Relaxed structures from a DFT study of Sr on Nb's site in Nb2O5 (C2/c)

They can include metastable forms and reference structures, such as a clean host or a free molecule. Learned potentials proposed many of the starting structures, and made any amorphous part.

A periodic cell (Nb19O50Sr, charge +3), relaxed in HSE06 with forces of up to 0.10 eV/Å left:
70
Lattice="6.3972 -7.3394 0.0298 -7.8231 -2.4465 5.3619 -4.9713 -7.3394 -5.4214" pbc="T T T"
Nb -0.707 -13.76 -4.322
Nb -3.409 -11.021 -4.15
O -5.572 -7.14 -4.04
O -1.674 -10.169 -3.421
O -1.803 -14.944 -3.243
O 1.156 -11.766 -2.952
O -4.156 -9.554 -2.868
O -0.157 -12.202 -2.786
O -7.099 -10.063 -2.615
O -0.8 -7.596 -2.619
O -2.988 -11.938 -2.202
O 3.215 -9.609 -1.989
O -3.275 -6.975 -1.978
Nb -4.054 -13.17 -1.355
Nb -1.333 -10.848 -1.391
Nb -7.796 -8.622 -1.411
Nb -4.243 -8.499 -1.434
O -6.063 -7.91 -1.379
Nb -1.548 -6.088 -1.448
Nb 2.07 -6.072 -1.361
O 0.333 -5.482 -1.406
O -5.942 -12.905 -1.272
O 0.418 -10.185 -1.155
Nb 2.204 -10.747 -0.887
O -8.766 -12.056 -0.792
O -2.412 -9.449 -0.736
O 3.927 -7.189 -0.685
O -2.667 -14.48 -0.604
O -2.465 -4.556 -0.636
O 1.45 -2.797 -0.262
O -4.889 -10.119 -0.161
O -4.905 -5.179 -0.226
O -7.73 -14.746 -0.146
O -1.463 -12.034 -0.068
O 1.441 -7.537 0.005
O -7.699 -9.638 0.077
O -1.427 -7.07 0.084
O -1.363 -2.321 0.101
O -10.225 -10.348 0.494
O -3.974 -12.658 0.606
O -3.944 -7.727 0.62
O 2.473 -5.213 0.578
O -3.939 -2.701 0.749
Sr -11.451 -8.371 0.818
Nb -8.676 -10.966 1.225
Nb -2.092 -8.543 1.21
O -6.723 -6.838 1.233
O -6.526 -13.296 1.3
Nb -8.496 -6.188 1.27
Nb -4.932 -6.197 1.27
Nb -4.774 -10.917 1.407
O -0.355 -9.283 1.359
Nb -1.971 -3.809 1.373
Nb 1.33 -8.422 1.542
O -0.23 -4.431 1.468
O -6.683 -11.96 1.602
O -3.129 -10.154 1.994
O -3.07 -5.279 1.968
O -9.495 -7.533 2.073
O -5.589 -4.688 2.441
O -5.736 -9.666 2.553
O -2.1 -7.624 2.721
O -8.45 -5.071 2.704
O 0.643 -7.124 2.775
O -4.661 -7.106 3.275
O -4.639 -2.164 3.388
Nb -2.792 -6.191 3.947
Nb -2.693 -11.096 4.026
Nb -5.586 -3.753 3.965
O -7.368 -2.977 4.08

A periodic cell (Nb19O50Sr, charge +3, net moment 2 μB), relaxed in DD-RSH-CAM with forces of up to 0.16 eV/Å left:
70
Lattice="6.3972 -7.3394 0.0298 -7.8231 -2.4465 5.3619 -4.9713 -7.3394 -5.4214" pbc="T T T"
O -5.797 -8.173 -4.275
Sr -3.848 -6.141 -4.188
Nb -1.169 -13.327 -4.066
Nb -3.659 -10.823 -3.93
O -1.732 -10.141 -3.351
O -1.746 -15.001 -3.3
O -4.189 -9.387 -2.82
O 2.096 -11.757 -2.677
O -0.755 -12.506 -2.572
O -7.111 -10.157 -2.605
O -0.823 -7.577 -2.61
O -3.248 -11.827 -2.067
O 3.266 -9.346 -2.008
O -3.254 -6.972 -1.84
Nb -1.504 -6.03 -1.566
Nb -4.282 -13.312 -1.512
Nb -7.722 -8.792 -1.518
Nb -1.396 -10.899 -1.361
O -6.029 -7.883 -1.407
Nb 2.053 -6.19 -1.388
O 0.323 -5.523 -1.359
O -6.097 -12.982 -1.292
Nb 2.2 -10.858 -1.244
O 0.355 -10.286 -1.233
Nb -4.251 -8.458 -1.195
O -8.815 -12.173 -0.71
O -2.397 -9.395 -0.657
O 3.962 -7.039 -0.666
O -2.606 -14.442 -0.624
O -2.377 -4.418 -0.598
O -3.93 -14.903 -0.436
O -4.954 -10.065 -0.173
O 1.563 -7.63 -0.088
O 1.347 -2.711 -0.102
O -7.821 -9.584 0.049
O -4.854 -5.083 -0.008
O -1.508 -11.989 0.05
O -7.644 -14.78 0.221
O -1.44 -6.864 0.187
O -10.196 -10.364 0.452
O -1.135 -1.751 0.489
O -3.977 -12.552 0.667
O -3.97 -7.673 0.687
O 2.33 -5.148 0.715
O -3.776 -2.729 0.768
O -6.798 -11.741 1.237
Nb -2.004 -8.309 1.16
Nb -5.088 -11.102 1.272
Nb -8.627 -11.049 1.27
O -0.317 -9.2 1.328
O -6.827 -6.746 1.271
Nb 1.451 -8.604 1.425
Nb -5.065 -6.154 1.38
Nb -8.591 -5.999 1.354
O -0.43 -4.261 1.435
Nb -2.295 -4.014 1.356
O -3.128 -10.023 1.89
O -9.481 -7.495 2.142
O -3.129 -5.407 2.14
O -5.701 -9.593 2.493
O 0.749 -6.991 2.451
O -5.602 -4.734 2.616
O -2.165 -7.722 2.849
O -8.498 -5.018 2.835
O -4.656 -2.18 3.316
O -4.67 -7.146 3.419
Nb -2.895 -10.64 3.552
O -1.069 -10.279 4.091
Nb -5.696 -3.668 4.072
Nb -2.915 -6.341 4.153

A periodic cell (Nb19O50Sr, charge +2, net moment 1 μB), relaxed in DD-RSH-CAM with forces of up to 0.23 eV/Å left:
70
Lattice="6.3972 -7.3394 0.0298 -7.8231 -2.4465 5.3619 -4.9713 -7.3394 -5.4214" pbc="T T T"
O -6.01 -7.954 -4.225
Sr -3.912 -6.246 -4.182
Nb -1.096 -13.426 -4.101
Nb -3.622 -10.851 -3.972
O -1.715 -10.157 -3.366
O -1.857 -14.985 -3.24
O -4.175 -9.422 -2.824
O 2.13 -11.777 -2.709
O -0.703 -12.549 -2.633
O -7.099 -10.124 -2.583
O -0.817 -7.585 -2.605
O -3.217 -11.861 -2.085
O 3.25 -9.358 -1.978
O -3.26 -6.998 -1.84
Nb -4.284 -13.323 -1.509
Nb -7.723 -8.761 -1.503
Nb -1.503 -6.048 -1.52
Nb -1.4 -10.942 -1.376
O -6.028 -7.887 -1.356
Nb 2.07 -6.15 -1.39
O -6.085 -12.927 -1.291
Nb 2.194 -10.888 -1.265
O 0.353 -10.318 -1.261
O 0.313 -5.518 -1.327
Nb -4.247 -8.498 -1.223
O -8.803 -12.135 -0.729
O -2.401 -9.446 -0.661
O 3.91 -6.969 -0.743
O -2.647 -14.457 -0.593
O -2.37 -4.424 -0.608
O -3.981 -14.908 -0.403
O -4.928 -10.069 -0.143
O 1.545 -7.62 -0.085
O 1.379 -2.743 -0.135
O -1.492 -12.036 0.023
O -4.856 -5.102 -0.047
O -7.825 -9.576 0.055
O -7.63 -14.74 0.171
O -1.445 -6.942 0.156
O -1.292 -1.602 0.421
O -10.189 -10.383 0.465
O -3.953 -12.538 0.701
O -3.962 -7.682 0.69
O 2.389 -5.183 0.706
O -3.807 -2.72 0.755
Nb -2.042 -8.377 1.187
O -6.767 -11.72 1.261
Nb -5.047 -11.087 1.323
Nb -8.607 -11.048 1.28
O -0.336 -9.222 1.333
O -6.804 -6.737 1.29
Nb -2.239 -3.915 1.34
Nb 1.434 -8.602 1.409
Nb -5.039 -6.152 1.366
Nb -8.597 -6.031 1.38
O -0.393 -4.272 1.422
O -3.121 -10.038 1.977
O -9.457 -7.519 2.14
O -3.093 -5.322 2.086
O -5.718 -9.56 2.498
O 0.68 -7 2.465
O -5.586 -4.713 2.589
O -2.155 -7.664 2.824
O -8.5 -5.043 2.861
O -4.662 -2.182 3.328
O -4.664 -7.098 3.388
Nb -2.864 -10.69 3.678
O -1.04 -10.268 4.093
Nb -2.894 -6.305 4.13
Nb -5.657 -3.67 4.062

A periodic cell (Nb19O50Sr, charge +1), relaxed in DD-RSH-CAM with forces of up to 0.17 eV/Å left:
70
Lattice="6.3972 -7.3394 0.0298 -7.8231 -2.4465 5.3619 -4.9713 -7.3394 -5.4214" pbc="T T T"
Nb -0.744 -13.582 -4.111
Nb -3.519 -10.965 -4.09
O -5.654 -7.085 -3.982
O -1.72 -10.142 -3.367
O -1.969 -14.938 -3.282
O 2.046 -11.806 -2.761
O -4.2 -9.488 -2.822
O -0.735 -12.482 -2.585
O -7.183 -9.995 -2.614
O -0.799 -7.579 -2.6
O -3.264 -11.845 -2.103
O 3.207 -9.406 -2.021
O -3.258 -7.029 -1.874
Nb -1.238 -11.06 -1.476
Nb -7.896 -8.548 -1.405
Nb -4.305 -8.49 -1.356
Nb -1.507 -6.117 -1.382
O -5.971 -12.79 -1.28
Nb 2.254 -10.975 -1.297
O -6.113 -7.901 -1.339
O 0.364 -5.485 -1.322
Nb -4.151 -13.087 -1.184
O 0.411 -10.307 -1.225
Nb 2.108 -6.049 -1.25
O -8.753 -12.007 -0.728
O -2.377 -9.472 -0.68
O -2.744 -14.429 -0.609
O 3.921 -7.03 -0.618
O -2.438 -4.546 -0.643
O 1.427 -2.765 -0.198
O -4.867 -10.026 -0.09
O 1.467 -7.577 -0.059
O -4.879 -5.161 -0.097
O -1.548 -12.041 -0.005
O -7.696 -14.527 0.112
O -7.866 -9.497 0.072
O -1.419 -7.056 0.122
O -1.481 -2.225 0.085
O -10.204 -10.37 0.471
O -4.063 -12.621 0.676
O -3.873 -7.682 0.726
O 2.385 -5.161 0.653
O -3.944 -2.753 0.735
Sr -11.444 -8.428 0.96
Nb -2.152 -8.759 1.055
O -6.752 -11.616 1.289
Nb -8.623 -11.011 1.288
O -0.375 -9.241 1.334
O -6.691 -6.756 1.349
Nb -5.056 -10.934 1.445
Nb 1.463 -8.64 1.37
Nb -8.475 -6.139 1.354
Nb -4.889 -6.134 1.37
O -0.341 -4.283 1.409
Nb -2.12 -3.722 1.367
O -3.112 -10.038 2.046
O -3.046 -5.266 2.042
O -9.399 -7.541 2.097
O -5.667 -9.502 2.596
O -5.545 -4.702 2.581
O -8.51 -5.026 2.741
O 0.433 -7.171 2.767
O -1.777 -7.626 2.9
O -4.494 -7.087 3.392
O -4.706 -2.135 3.368
O -0.545 -7.861 3.478
Nb -2.855 -10.979 4.045
Nb -2.856 -6.128 4.087
Nb -5.675 -3.666 4.051
O -7.435 -3.009 4.103

A periodic cell (Nb19O50Sr, net moment 1 μB), relaxed in DD-RSH-CAM with forces of up to 0.12 eV/Å left:
70
Lattice="6.3972 -7.3394 0.0298 -7.8231 -2.4465 5.3619 -4.9713 -7.3394 -5.4214" pbc="T T T"
Nb -0.782 -13.531 -4.052
Nb -3.53 -10.963 -4.078
O -5.696 -7.062 -3.963
O -1.725 -10.136 -3.383
O -1.951 -14.971 -3.289
O -4.198 -9.489 -2.851
O 2.019 -11.781 -2.816
O -0.79 -12.445 -2.566
O -7.148 -9.996 -2.648
O -0.799 -7.58 -2.639
O -3.29 -11.829 -2.081
O 3.194 -9.405 -2.004
O -3.254 -7.027 -1.913
O -4.879 -15.02 -1.574
Nb -1.316 -10.958 -1.403
Nb -7.839 -8.531 -1.409
Nb -1.506 -6.123 -1.403
O -5.965 -12.795 -1.3
Nb 2.229 -10.974 -1.336
Nb -4.221 -8.529 -1.339
O -6.064 -7.945 -1.323
O 0.347 -5.486 -1.321
O 0.389 -10.295 -1.221
Nb 2.108 -6.014 -1.24
Nb -4.145 -13.061 -1.073
O -8.769 -12.036 -0.793
O -2.422 -9.449 -0.699
O -2.452 -4.556 -0.69
O -2.613 -14.368 -0.602
O 3.909 -7.021 -0.637
O 1.426 -2.762 -0.19
O -4.881 -10.071 -0.099
O -4.909 -5.165 -0.148
O -1.559 -11.993 0.038
O -7.842 -9.523 0.043
O 1.457 -7.586 -0.041
O -7.719 -14.531 0.088
O -1.438 -7.066 0.1
O -1.476 -2.217 0.076
O -10.177 -10.376 0.441
O -4.046 -12.606 0.739
O -3.936 -7.682 0.673
O 2.37 -5.18 0.664
O -3.934 -2.793 0.686
Sr -11.459 -8.511 1.022
O -6.747 -11.639 1.296
Nb -8.601 -11.037 1.26
Nb 1.483 -8.696 1.344
Nb -2.156 -8.615 1.28
O -6.691 -6.761 1.341
Nb -4.891 -6.119 1.328
Nb -2.114 -3.711 1.336
O -0.357 -9.201 1.395
Nb -8.453 -6.132 1.373
O -0.34 -4.309 1.38
Nb -5.06 -10.89 1.479
O -3.142 -10.067 2.045
O -3.1 -5.222 1.985
O -9.4 -7.539 2.078
O -5.589 -4.678 2.534
O -5.7 -9.485 2.591
O -2.169 -7.565 2.743
O 0.599 -7.158 2.786
O -8.501 -5.024 2.769
O -4.653 -2.169 3.335
O -4.633 -7.042 3.411
Nb -2.842 -10.943 4.048
Nb -2.831 -6.177 4.037
Nb -5.65 -3.677 4.026
O -7.42 -2.974 4.106

A periodic cell (Nb19O50Sr, charge -1), relaxed in DD-RSH-CAM with forces of up to 0.33 eV/Å left:
70
Lattice="6.3972 -7.3394 0.0298 -7.8231 -2.4465 5.3619 -4.9713 -7.3394 -5.4214" pbc="T T T"
Nb -0.763 -13.535 -4.054
Nb -3.533 -10.992 -4.075
O -5.667 -7.048 -3.982
O -1.726 -10.137 -3.386
O -1.885 -14.974 -3.279
O 2.028 -11.793 -2.78
O -4.194 -9.512 -2.842
O -0.756 -12.445 -2.571
O -7.125 -9.997 -2.642
O -0.789 -7.592 -2.622
O -3.27 -11.886 -2.123
O 3.191 -9.42 -1.998
O -3.245 -7.032 -1.92
Nb -1.341 -10.973 -1.415
Nb -7.846 -8.501 -1.373
Nb -1.506 -6.109 -1.402
O -4.918 -14.984 -1.334
O -6.029 -12.669 -1.35
Nb 2.205 -10.964 -1.309
Nb -4.215 -8.529 -1.347
O -6.043 -7.947 -1.318
Nb 2.12 -6.039 -1.256
O 0.347 -5.503 -1.321
Nb -4.233 -13.124 -1.152
O 0.369 -10.297 -1.233
O -8.787 -12.049 -0.788
O -2.429 -9.452 -0.699
O -2.461 -4.56 -0.686
O -2.48 -14.352 -0.592
O 3.918 -7.026 -0.647
O 1.43 -2.759 -0.177
O -4.88 -10.085 -0.092
O -4.916 -5.153 -0.127
O 1.458 -7.565 0.01
O -7.706 -14.517 0.077
O -1.555 -11.967 0.053
O -7.831 -9.535 0.061
O -1.447 -7.077 0.094
O -1.48 -2.219 0.073
O -10.18 -10.374 0.462
O -4.067 -12.674 0.703
O -3.95 -7.682 0.663
O 2.394 -5.181 0.652
O -3.95 -2.755 0.723
Sr -11.449 -8.458 0.966
O -6.742 -11.654 1.299
Nb -8.6 -11.032 1.269
Nb -2.147 -8.615 1.274
O -6.689 -6.758 1.348
Nb -8.46 -6.147 1.341
Nb -4.89 -6.127 1.342
Nb -2.13 -3.69 1.348
O -0.361 -9.213 1.408
Nb 1.469 -8.64 1.427
O -0.348 -4.306 1.36
Nb -5.037 -10.943 1.456
O -3.148 -10.078 2.033
O -3.117 -5.217 1.989
O -9.39 -7.558 2.078
O -5.595 -4.674 2.548
O -5.69 -9.527 2.602
O -2.203 -7.56 2.721
O -8.527 -5.032 2.744
O 0.618 -7.188 2.855
O -4.654 -7.051 3.395
O -4.622 -2.176 3.368
Nb -2.841 -10.954 4.036
Nb -2.811 -6.166 4.026
Nb -5.64 -3.68 4.041
O -7.425 -3 4.093

A periodic cell (Nb19O50Sr, charge -2, net moment 1 μB), relaxed in DD-RSH-CAM with forces of up to 0.18 eV/Å left:
70
Lattice="6.3972 -7.3394 0.0298 -7.8231 -2.4465 5.3619 -4.9713 -7.3394 -5.4214" pbc="T T T"
Sr -3.631 -6.135 -4.211
Nb -0.777 -13.509 -4.08
Nb -3.53 -11.032 -4.039
O -5.713 -7.087 -4.048
O -1.703 -10.131 -3.415
O -1.867 -15.001 -3.324
O 2.017 -11.772 -2.784
O -4.184 -9.494 -2.838
O -7.136 -10.007 -2.655
O -0.726 -12.472 -2.578
O -0.803 -7.582 -2.64
O -3.213 -11.87 -2.123
O 3.186 -9.415 -2.003
O -3.237 -7.034 -1.872
O -6.078 -12.606 -1.379
Nb -1.417 -11.02 -1.422
Nb -7.841 -8.498 -1.381
Nb -1.493 -6.094 -1.376
Nb 2.146 -10.938 -1.309
O 0.332 -10.305 -1.271
Nb -4.216 -8.542 -1.328
O -6.031 -7.941 -1.334
Nb 2.141 -6.056 -1.318
O 0.351 -5.517 -1.329
Nb -4.331 -13.301 -1.196
O -4.953 -14.908 -0.898
O -8.786 -12.024 -0.813
O -2.43 -9.457 -0.679
O 3.909 -7.017 -0.688
O -2.459 -4.562 -0.698
O -2.396 -14.347 -0.62
O -4.89 -10.06 -0.093
O 1.475 -7.626 -0.086
O -4.922 -5.144 -0.132
O 1.46 -2.747 -0.129
O -7.809 -9.542 0.045
O -7.78 -14.483 0.079
O -1.493 -11.958 0.078
O -1.434 -7.07 0.114
O -1.484 -2.217 0.065
O -10.149 -10.375 0.445
O 2.37 -5.217 0.639
O -4.009 -12.621 0.67
O -3.944 -7.671 0.687
O -3.944 -2.77 0.709
O -6.718 -11.664 1.292
Nb -8.58 -11.042 1.267
Nb -2.138 -8.607 1.289
O -6.707 -6.75 1.341
Nb -8.496 -6.142 1.323
Nb -4.918 -6.125 1.34
O -0.357 -4.297 1.343
Nb -2.147 -3.696 1.337
Nb -4.997 -11.003 1.41
O -0.35 -9.188 1.421
Nb 1.48 -8.609 1.383
O -3.139 -10.073 2.025
O -3.121 -5.224 1.978
O -9.389 -7.552 2.083
O 0.718 -6.926 2.486
O -5.678 -9.538 2.567
O -5.59 -4.674 2.554
O -2.172 -7.563 2.749
O -8.538 -5.033 2.737
O -4.661 -7.048 3.362
O -4.658 -2.131 3.359
Nb -2.844 -10.96 4.028
Nb -2.802 -6.139 4.017
Nb -5.641 -3.662 4.049
O -7.429 -3.014 4.078

A periodic cell (Nb19O50Sr, charge -3), relaxed in DD-RSH-CAM with forces of up to 0.13 eV/Å left:
70
Lattice="6.3972 -7.3394 0.0298 -7.8231 -2.4465 5.3619 -4.9713 -7.3394 -5.4214" pbc="T T T"
Nb -0.787 -13.49 -4.086
O -5.743 -7.105 -4.098
Nb -3.531 -11.046 -4.033
Sr -3.643 -6.235 -4.04
O -1.687 -10.126 -3.429
O -1.828 -15.016 -3.329
O -4.169 -9.46 -2.836
O 2.049 -11.749 -2.742
O -0.706 -12.489 -2.566
O -7.134 -10.012 -2.627
O -0.805 -7.581 -2.624
O -3.184 -11.811 -2.093
O 3.18 -9.396 -1.996
O -3.224 -7.041 -1.787
Nb -4.332 -13.519 -1.363
O -6.077 -12.68 -1.444
Nb -1.467 -11.043 -1.415
Nb -7.828 -8.51 -1.396
Nb 2.149 -6.084 -1.352
Nb 2.107 -10.896 -1.269
O 0.316 -10.292 -1.292
Nb -4.218 -8.562 -1.296
O -6.024 -7.928 -1.329
Nb -1.476 -6.077 -1.336
O 0.355 -5.513 -1.317
O -8.774 -11.998 -0.816
O -2.411 -14.347 -0.67
O -2.429 -9.452 -0.657
O 3.908 -7.006 -0.708
O -2.445 -4.558 -0.67
O -4.993 -14.917 -0.611
O 1.483 -7.653 -0.156
O -4.89 -10.063 -0.098
O -4.922 -5.128 -0.112
O 1.473 -2.743 -0.11
O -7.805 -9.529 0.049
O -7.809 -14.466 0.082
O -1.461 -11.951 0.097
O -1.419 -7.068 0.149
O -1.487 -2.21 0.066
O -10.137 -10.375 0.452
O 2.37 -5.217 0.64
O -3.969 -12.592 0.663
O -3.953 -7.672 0.715
O -3.937 -2.739 0.738
O -6.71 -11.668 1.276
Nb -8.566 -11.041 1.279
Nb -2.139 -8.614 1.3
O -6.739 -6.736 1.319
Nb -8.561 -6.129 1.316
O -0.37 -4.258 1.349
Nb -2.19 -3.684 1.342
Nb -4.954 -11.074 1.373
O -0.356 -9.205 1.409
Nb 1.438 -8.505 1.397
Nb -4.954 -6.132 1.353
O -3.14 -10.095 2.017
O -3.129 -5.225 1.984
O -9.389 -7.562 2.104
O 0.776 -6.935 2.408
O -5.667 -9.531 2.535
O -5.594 -4.677 2.57
O -8.553 -5.052 2.745
O -2.176 -7.597 2.771
O -4.669 -7.041 3.347
O -4.669 -2.123 3.372
Nb -2.852 -10.955 4.035
Nb -2.806 -6.127 4.011
Nb -5.631 -3.649 4.058
O -7.431 -3.024 4.066

A periodic cell (Nb19O50Sr, charge +3), relaxed in DD-RSH-CAM with forces of up to 0.19 eV/Å left:
70
Lattice="6.3972 -7.3394 0.0298 -7.8231 -2.4465 5.3619 -4.9713 -7.3394 -5.4214" pbc="T T T"
Nb -0.716 -13.749 -4.332
Nb -3.406 -11.017 -4.139
O -5.586 -7.106 -4.04
O -1.688 -10.15 -3.411
O -1.797 -14.94 -3.244
O 1.138 -11.728 -2.974
O -0.167 -12.162 -2.821
O -4.149 -9.559 -2.84
O -7.114 -10.059 -2.642
O -0.817 -7.585 -2.649
O -3.001 -11.938 -2.199
O 3.208 -9.619 -1.985
O -3.27 -6.991 -1.97
Nb -1.552 -6.097 -1.451
Nb -1.338 -10.85 -1.392
Nb -7.796 -8.637 -1.429
Nb -4.24 -8.511 -1.416
O -6.06 -7.952 -1.378
Nb 2.072 -6.077 -1.357
O 0.334 -5.52 -1.407
Nb -4.044 -13.182 -1.348
O -5.928 -12.942 -1.271
O 0.409 -10.212 -1.144
Nb 2.198 -10.751 -0.882
O -8.758 -12.066 -0.793
O -2.411 -9.458 -0.721
O 3.941 -7.19 -0.678
O -2.659 -14.48 -0.602
O -2.468 -4.564 -0.64
O -7.753 -14.734 -0.154
O -4.892 -5.17 -0.203
O 1.471 -2.786 -0.236
O -1.474 -12.039 -0.089
O -4.883 -10.116 -0.129
O 1.466 -7.53 0.018
O -7.717 -9.647 0.052
O -1.44 -7.074 0.072
O -1.376 -2.326 0.083
O -10.207 -10.352 0.475
O -3.967 -12.654 0.604
O -3.944 -7.716 0.62
O 2.465 -5.203 0.579
O -3.947 -2.696 0.733
Sr -11.433 -8.394 0.881
Nb -8.672 -10.971 1.216
Nb -2.1 -8.534 1.207
O -6.72 -6.801 1.232
O -6.534 -13.292 1.303
Nb -8.498 -6.183 1.262
Nb -4.928 -6.191 1.281
Nb -4.769 -10.921 1.422
O -0.357 -9.235 1.358
Nb -1.976 -3.808 1.359
Nb 1.338 -8.414 1.544
O -0.235 -4.397 1.459
O -6.688 -11.965 1.605
O -3.134 -10.147 1.999
O -3.062 -5.272 1.97
O -9.475 -7.523 2.083
O -5.571 -4.701 2.461
O -5.72 -9.678 2.574
O -2.12 -7.618 2.71
O -8.471 -5.062 2.683
O 0.67 -7.116 2.771
O -4.668 -7.115 3.272
O -4.639 -2.171 3.374
Nb -2.784 -6.196 3.945
Nb -2.696 -11.105 4.02
Nb -5.576 -3.759 3.969
O -7.366 -3.023 4.074
